Calculated properties

- ordered Ge0.5Sn0.5Se in No. 123: HSE06 volume 25 Å³ per atom
- Pd2AgCu3 in No. 123: r²SCAN formation enthalpy -0.1 eV per atom
- MgSnTeO6 in No. 149: GGA-PBEsol (remark: without LO-TO splitting) highest optical phonon frequency at Γ 654 cm⁻¹
- CsCdCl2Br in No. 123: r²SCAN computed VBM–CBM gap 2.0 eV
- YAgOSe in No. 129, with the lattice vectors of LaAgOSe: HSE06 computed minimum direct band gap 1.673 eV
- ZrFe4Au in F-43m: GGA-PBEsol (remark: doubtful: two programs disagree under PBEsol) elastic stiffness coefficient c12 129.8 GPa, Hill-averaged Poisson ratio 0.273, polycrystalline longitudinal elastic wave velocity vl 5.361 km s⁻¹
- YNbN2 in P63/mmc: HISS volume 12 Å³ per atom
- D022 VNi3, applied [100]–[001] shear of +2.25%: GGA-PBEsol (remark: without LO-TO splitting) highest optical phonon frequency at Γ 280 cm⁻¹
- IrLiIn2 in No. 225: r²SCAN theoretical density 10.47 g/cm^3, ⟨dNN⟩ 2.806 angstrom, lattice parameter a 6.480 angstrom, ⟨d⟩ from the Li site to its 8 NNs 2.806 angstrom; vs experimental value: a = 6.464 Å (diffraction)
- LaGeAl3 in I4mm: PBEsol+D3(BJ) formation enthalpy -0.4 eV per atom
- La2Zn2AsSbO2 in No. 99, biaxially strained by +0.8% in the (001) plane: GGA-PBEsol (remark: without LO-TO splitting) highest optical phonon frequency at Γ 396 cm⁻¹
- ordered ZnS0.8Te0.2 in No. 160: Stillinger-Weber (force field) VRH shear modulus G 34.88 GPa, Young's modulus (Voigt–Reuss–Hill average) 94.33 GPa, elastic stiffness coefficient c11 184.4 GPa, elastic stiffness coefficient c12 95.15 GPa, elastic stiffness coefficient c13 72.30 GPa, elastic stiffness coefficient c33 130.9 GPa
- LaNiGe in No. 109: r²SCAN theoretical density 7.082 g/cm^3, ⟨dNN⟩ 2.642 angstrom, lattice parameter a 4.217 angstrom, unit cell dimension c 14.25 angstrom, ⟨d⟩ from the Ni site to its 3 NNs 2.405 angstrom; vs experimental value: a = 4.208 Å (single crystal, single-crystal X-ray diffraction)
- Zr2Al in No. 140, +4.5% [100] uniaxial strain, lateral dimensions fixed: r²SCAN ⟨dNN⟩ 2.882 angstrom, minimum first-shell coordination distance d_min of Al 2.703 angstrom, longest Al bond length in the first coordination shell 2.986 angstrom
- CuBiW2O8 in P1, -1% biaxial strain in the (001) plane: GGA-PBEsol lattice parameter a 4.959 angstrom, cell parameter along the b axis 5.962 angstrom, unit cell dimension c 6.216 angstrom, theoretical density 8.081 g/cm^3, ⟨dNN⟩ 1.864 angstrom, minimum first-shell coordination distance d_min of Cu 1.810 angstrom; vs experimental value: CuBiW2O8 (P1): a = 6.074, b = 6.083, c = 5.006 Å (crystal structure determination, on the paper's own axes)
- IrRhZn4Si2 in P-6m2: r²SCAN formation enthalpy -0.4 eV per atom